Calculated properties

Crystal, Space group, Case, Method, Result, experimental value
Mn2RuO6, P4_2/mnm, -, r2SCAN+U, largest site-resolved magnetic moment 2.80 μ_B; saturation magnetization 0.53 T; unsigned degree of spin polarisation at E_F 100 %, -
Si3(NH3)H3NBr6, P1, -, r2SCAN+D4, magnetic moment per atom 0.00 μB/atom, -
YSiBO5, P3_1, -, DFT (r2SCAN), atomic volume 10.5 Å³ per atom, -
Cs3BAs2, C2/c, -, DFT (PBE), computed energy band gap 1.48 eV, Cs3BAs2 (monoclinic): band gap = 1.8 eV (single crystal)
SrGeIrO6, P312, -, DFT (r2SCAN), atomic volume 13.4 Å³ per atom, -
Ba3Yb2O5Br, P4/mmm, pH: 7, "a Pourbaix diagram (r2SCAN+rVV10, with tabulated energies of ions and oxides)", "thermodynamic driving force for aqueous decomposition at pH 7 and a potential of 1.23 V 0.83 eV atom⁻¹; atomic fraction lost to dissolution or gas evolution at pH 7 and 1.23 V (excluding O and H) 100 %; V(O-containing solid products)/V(parent) at pH 7, E = 1.23 V 0.0", -
GaO, Imm2, -, DFT (r2SCAN), ΔH_f -1.73 eV atom⁻¹, -
RuIF5, P-1, -, r2SCAN+rVV10, magnetic moment per atom 0.00 μB/atom, -
Pd4Te3, R-3m, -, r2SCAN+rVV10, ΔH_f -0.30 eV atom⁻¹, -
Sr3Rh2O5Cl2, I4/mmm, -, DFT (r2SCAN), density 5.35 g cm⁻³; decomposition energy (negative if stable) 122 meV/atom; cohesive energy per atom 4.80 eV atom⁻¹; N(E_F) 0.33 per eV per atom, -
Ruddlesden-Popper Ba4Pb3O10, -, -, DFT (r2SCAN), bulk modulus B 109 GPa, -
Th3Sb4, I-43d, -, DFT (r2SCAN), magnetic moment per atom 0.00 μB/atom, -